With PBEsol, we obtain for WHfSi (space group I4mm) a C13 of 129.8 GPa, a C33 of 293.1 GPa, a C44 of 65.06 GPa, an unscreened plasma energy averaged over polarisation directions of 3.760 eV, a basal-plane Drude plasma energy ħω_p of 3.717 eV and an unscreened plasma frequency along c of 3.845 eV. Calculations on cadmium lead fluoride (CdPbF4) (space group #123) with PBEsol yield an aggregate shear-wave velocity VS of 1.841 km s⁻¹ and a Debye temperature from elastic constants of 251.2 K. With PBEsol, we obtain for ordered HgTe0.25S0.75 (space group #215) an arithmetic mean of the Voigt and Reuss shear moduli of 13.80 GPa, an E_VRH of 38.15 GPa, a maximum zone-centre phonon frequency ω_max of the modelled cell of 246.7 cm⁻¹, an excess enthalpy over a mechanical mixture of F-43m HgTe and F-43m HgS of 24.06 meV/atom, a νH of 0.383 and a longitudinal wave speed cL in a polycrystal of 3.069 km s⁻¹. With PBEsol, we obtain for the Ti-Ru-Al compound Ti2RuAl (space group #123) (at the lattice parameters of Ti2RuCu) an average DOS within approximately ±0.2 eV of the Fermi level of 0.882 states/eV per atom and an average electron speed at the Fermi level of 2.534 10⁵ m/s. Calculations on Zn3STe2 (space group I-4m2) with PBEsol+D3 yield an E_form of -0.40 eV per atom. Calculations on iridium fluoride (IrF3) (space group #167) with GLLB-SC yield a harmonic mean of the directional hole effective masses of 2.961 m_e. With PBEsol, we obtain for AlB2-type HfB2 (space group P6/mmm) (-1.6% uniaxial strain along [0001]) a V/N of 9.6 A^3/atom. In experiments on unstrained HfB2 (P6/mmm), the volume is 9.90 Å³/atom (diffraction). Calculations on ordered Cd0.5Hg0.5S (space group #156) with PET-OMAD-S (machine-learned potential) yield a compression modulus of 59 GPa. With LDA, we obtain for aluminum nitride (AlN) a harmonic mean of the directional hole effective masses of 0.700 m_e. Calculations on zinc oxide (ZnO) (space group #216) (ε_biax = -3% in the (111) plane) with PBEsol yield a V/N of 11.4 A^3/atom. Experiment gives unstrained ZnO (P63mc) a volume of 11.80 Å³/atom (diffraction). With PBE, we obtain for antifluorite K2Se (space group Fm-3m) a V/N of 38.3 A^3/atom. Measurements on it find a volume of 37.69 Å³/atom (diffraction). With PBEsol, we obtain for alpha-AgGaO2 a conduction-band effective mass of 0.33 m_e.